Computed values

## cubic GaKFr₂Cl₆ (space group Fm-3m)
PET-MAD-S 1.6 (machine-learned potential) results
polycrystalline longitudinal elastic wave velocity v_l: 3.028 km/s
transverse acoustic velocity v_T in polycrystalline form: 1.660 km/s
Debye temperature from elastic constants: 175.7 K

## hexagonal HfN (space group P6₃/mmc), uniaxial strain ∥ [0001]: -1.5%
r2SCAN meta-GGA results
average Poisson strain: 0.257 %

## hexagonal PbCuY (space group P6₃/mmc)
r2SCAN meta-GGA results
a: 4.550 Å
unit cell dimension c: 7.570 Å
density ρ: 8.799 g/cm³
average nearest-neighbor distance: 2.831 Å

## monoclinic C₇H₃IN₄ (space group P2₁), at p = 1.5 GPa
HISS results
electron band mass: 3.72 m0

## triclinic C₉H₁₁NO₃ (space group P1)
rVV10 results
remark: without LO-TO splitting
highest phonon wavenumber at q = 0 (without LO–TO splitting): 3272 cm⁻¹

## Mn4NiIn5 (space group P4/mmm)
DFT-LDA results
D(E) averaged from about 0.2 eV below to about 0.2 eV above E_F: 0.779 states/eV per atom
spin polarization near the Fermi level: -36.81 %
largest atomic spin magnetic moment: 3.169 Bohr magnetons

## monoclinic Cu₂MgSiSSe₃ (space group Cm), biaxially strained by -0.8% in the (001) plane
HSE06 hybrid DFT results
mean atomic volume: 21.2 Å^3/atom

## N (space group R-3c)
GW (G₀W₀@HSE06) results
remark: doubtful: the pseudopotential, basis or grid may have caused an error
theoretical band gap E_g: 14.11 eV
observed: N2 (Pa-3): optical gap 8.5 eV (film, 6 K, VUV absorption)

## monoclinic Rb₃K₃H₄Br₂ (space group C2)
r2SCAN+D4+SOC results
mean atomic volume: 30.1 Å^3/atom

## MoIrCo6 (space group P4/mmm)
DFT-LDA results
remark: doubtful: the smearing may have much effect on the result
magnetic moment per atom: 0.34 μ_B/atom

## Cu3N (space group Pm-3m), +1.8% shear strain between [001] and [110]
GGA-PBEsol results
strain energy: 0.211 meV atom⁻¹
shear component of the stress tensor: 0.351 GPa

## trigonal Co₃Ru₆Mo (space group P3m1), biaxially strained by +3% in the (10-10) plane
r2SCAN meta-GGA results
strain energy: 24.36 meV atom⁻¹
average in-plane normal stress (+ tensile, − compressive): 10.48 GPa

## orthorhombic RhNi₅MnTa (space group Pmmm), under uniaxial strain of +1.6% in the [010] direction, other dimensions fixed
r2SCAN meta-GGA results
magnetic moment per atom: 0.69 μ_B/atom

## trigonal Hg₂BeSSe₂ (space group P3m1)
HSE06 hybrid DFT results
remark: doubtful: it includes the strain energy of another functional's geometry
enthalpy of formation: -0.08 eV per atom

## La3CoO (space group Pm-3m)
r2SCAN meta-GGA results
enthalpy of formation: -1.06 eV per atom

## defect pyrochlore SnPbO₃
GGA-PBEsol results
mean atomic volume: 15.0 Å^3/atom
observed: volume 15.39 Å³/atom (diffraction)